- MgScPt4Si2 in Amm2, neutral Si vacancy (9-fold site), 24-atom cell: HSE density of states within about 0.4 eV of the Fermi level 0.276 states/eV per atom
- rock-salt InP in Fm-3m, Hf substituting for In, 12.5% Hf: GGA-PBEsol density of states within about 0.4 eV of the Fermi level 0.362 states/eV per atom
- Sc2FeAl4Si2 in I4/mmm, No. 139, neutral Vac_Al, 36 atoms/cell: GGA-PBEsol (remark: doubtful: it relaxed to a cell whose proportions differ from the given one's by over 8%) density of states within about 0.4 eV of the Fermi level 0.453 states/eV per atom
- ordered Sn0.125Ge0.75Si0.125 in Cm, No. 8, In_Ge (site 4 of 12), sublattice concentration 1/36: r²SCAN density of states within about 0.4 eV of the Fermi level 0.089 states/eV per atom
- TiSi in Cmmm, neutral Si vacancy, 32-atom cell: WC density of states within about 0.4 eV of the Fermi level 0.672 states/eV per atom
- Sc3MoN4 in P2/c: r2SCAN+SOC density of states within about 0.4 eV of the Fermi level 0.185 states/eV per atom
- La5Al2Sn in I4/mcm, No. 140, neutral Vac_La (14-fold site), 32 atoms/cell: HISS density of states within about 0.4 eV of the Fermi level 0.747 states/eV per atom
- NbNi2Al5 in C2/m, No. 12: optB86b-vdW density of states within about 0.4 eV of the Fermi level 0.321 states/eV per atom
- NbVC in P3m1, neutral C vacancy (next to 6 V), 36-atom cell: GGA-PBEsol density of states within about 0.4 eV of the Fermi level 0.712 states/eV per atom
- YPtAuIn in F-43m, Ni substituting for Au, 1 in 8: r²SCAN density of states within about 0.4 eV of the Fermi level 0.452 states/eV per atom
- LuRhSn in P31m, No. 157: r²SCAN density of states within about 0.4 eV of the Fermi level 0.516 states/eV per atom
- Pt7Ag6 in R-3m: LDA (remark: doubtful) density of states within about 0.4 eV of the Fermi level 0.494 states/eV per atom
- TaCo5 in Cmmm, No. 65: r2SCAN+rVV10 density of states within about 0.4 eV of the Fermi level 0.718 states/eV per atom, spin polarisation near the Fermi level -56.02 %, largest spin moment on one atom 1.738 μB
- D88 Ti5Si3, Co_Ti (15-fold site), sublattice concentration 1/20: GGA-PBEsol density of states within about 0.4 eV of the Fermi level 0.761 states/eV per atom
- Ca2MgCu3Sn4 in C222: optB88-vdW density of states within about 0.4 eV of the Fermi level 0.364 states/eV per atom
- A15 Ta3Sn: v2-sregTM density of states within about 0.4 eV of the Fermi level 0.979 states/eV per atom
- Ir5Al6 in C2/m, Cd substituting for Al (12-fold site), 1 in 18: HSE density of states within about 0.4 eV of the Fermi level 0.196 states/eV per atom
- Au4InBiSb2 in I4/mmm, No. 139, neutral In_Bi, 32 atoms/cell: HSEsol density of states within about 0.4 eV of the Fermi level 0.406 states/eV per atom
- Ca2PtAuN in P4/mmm, No. 123, neutral Vac_Pt, 30 atoms/cell: r²SCAN density of states within about 0.4 eV of the Fermi level 0.441 states/eV per atom
- Heusler TaCo2Al, Mn_Co, sublattice concentration 1/16: GGA-PBEsol density of states within about 0.4 eV of the Fermi level 0.534 states/eV per atom, spin polarisation near the Fermi level 9.72 %, net spin moment of the cell 13.68 μB, largest spin moment on one atom 1.049 μB
- Si4CSn3 in Pmm2, No. 25: HLE17 density of states within about 0.4 eV of the Fermi level 0.134 states/eV per atom
- perovskite YVO3 in Pnma, No. 62: GGA-PBEsol density of states within about 0.4 eV of the Fermi level 0.476 states/eV per atom, spin polarisation near the Fermi level 97.12 %, largest spin moment on one atom 1.424 μB; vs experimental value: ordered moment = 1.72 μB (low-temperature perovskite phase (below 75 K), single crystal, for V, neutron diffraction magnetic refinement)
- CaCuO2 in P4/mmm, Sn substituting for Cu, 1 in 8: TASK density of states within about 0.4 eV of the Fermi level 0.103 states/eV per atom
- L12 TaCo3 in Pm-3m, Mo substituting for Ta, 1 in 8: GGA-PBEsol density of states within about 0.4 eV of the Fermi level 1.028 states/eV per atom
- Hf3Ti7Ga3Sb3 in P-62m, No. 189, As_Sb, sublattice concentration 1/6: WC density of states within about 0.4 eV of the Fermi level 0.760 states/eV per atom
- HfZr2B6 in P-31m, No. 162, neutral Vac_Zr, 27 atoms/cell: r²SCAN density of states within about 0.4 eV of the Fermi level 0.174 states/eV per atom
- Co2Ni4Al9 in R3, No. 146: HSE density of states within about 0.4 eV of the Fermi level 0.300 states/eV per atom
- Ba3Nb4O12 in Im-3m, No. 229, neutral H_i, 38 atoms/cell: r²SCAN (remark: doubtful: the k-mesh, or the interpolation on it, may be too coarse) density of states within about 0.4 eV of the Fermi level 0.206 states/eV per atom
- SrPt4Ge12 in Im-3, No. 204, Au_Pt, with 25% gold: r2SCAN+SOC (remark: doubtful: the average over energy may be far from the value at the Fermi level itself, and can even change the other way) density of states within about 0.4 eV of the Fermi level 0.427 states/eV per atom
- Fe3PtPd3Ni5 in Pm, No. 6: r²SCAN density of states within about 0.4 eV of the Fermi level 0.637 states/eV per atom, spin polarisation near the Fermi level -55.36 %, largest spin moment on one atom 3.423 μB
- Ba2PdAu6Si in R-3m, No. 166: r²SCAN density of states within about 0.4 eV of the Fermi level 0.365 states/eV per atom
- Cs2NaNbOF5 in I4mm, No. 107, neutral Na_i, 30 atoms/cell: GGA-PBEsol (remark: doubtful: the average over energy may be far from the value at the Fermi level itself, and can even change the other way) density of states within about 0.4 eV of the Fermi level 0.274 states/eV per atom